First-principles data

AM05 predicts that Hg2MgO3 (Cmc2_1) has a softest optical mode frequency at q = 0 (negative if unstable) of 31.65 cm-1. PBE gives C5Nb4W (R-3m) a formation energy per atom of -0.46 eV per atom. Experiment gives Si0.5Ge0.5 (diamond-type random alloy, Fd-3m) a highest zone-centre phonon of 490 cm⁻¹ (film, 300 K, Raman scattering). PBEsol gives ordered Si0.5Ge0.5 (P2_1/m) (-1% biaxial strain in the (001) plane) (remark: without LO-TO splitting) a top zone-centre optical mode of 490 cm-1. r2SCAN+D3(BJ) gives Cl6Cs2PbSn (P4/mmm) (remark: doubtful: it includes the strain energy of another functional's geometry) a formation energy per atom of -1.74 eV per atom. PBE gives Br2CaCsI (Pmma) a Voigt–Reuss–Hill shear modulus of 9.49 GPa, a Young's modulus (Voigt–Reuss–Hill average) of 24.16 GPa, a ν_VRH of 0.274, a longitudinal wave speed cL in a polycrystal of 2.881 km s⁻¹ and a speed of sound (shear waves, polycrystal) of 1.609 km s⁻¹. PBE gives ordered Hg0.5Mg0.5S (P3m1) (remark: doubtful) a mean high-frequency relative permittivity of 6.596. PBEsol predicts that Ce3In (Pm-3m) (-0.75% biaxial strain in the (110) plane) has a net magnetic moment μ of 0.47 μB/atom. PBEsol predicts that InN2Y (P3m1) has an effective mass of electrons of 0.12 m0. r2SCAN gives ScInN2 (P4/mmm) (+1% uniaxial strain along [001]) a theoretical Eg (direct) of 1.272 eV. WC predicts that Fe5NiPt2 (Cmmm) has a net magnetic moment μ of 1.93 μB/atom. Experiment gives Sb (amorphous) at ambient pressure a band gap of 0.1 eV. LDA predicts that simple cubic antimony (at 1 GPa) has a theoretical electronic band gap of 0.00 eV. PET-OMat-S (machine-learned potential) predicts that AsBrCaTi (Pmm2) has a formation energy per atom of -0.83 eV per atom. PBEsol gives GeHfO8Si2 (C2) a formation energy per atom of -2.67 eV per atom. PET-OMat-S (machine-learned potential) predicts that Mn3Co3In2 (P-4m2) has a Voigt–Reuss–Hill shear modulus of 35.80 GPa, a Young's modulus (Voigt–Reuss–Hill average) of 96.76 GPa, an elastic modulus C11 of 121.1 GPa, an elastic modulus C12 of 106.9 GPa, an elastic modulus C13 of 97.38 GPa and an elastic modulus C33 of 132.2 GPa. PET-OMat-S (machine-learned potential) predicts that GaO3Sc (R-3) (-0.75% uniaxial strain along [11-20]) has an average volume per atom of 11.0 Å^3/atom. PBE+U predicts that Cs5Fe2MnO6 (I-42d) has a net magnetic moment μ of 0.86 μB/atom.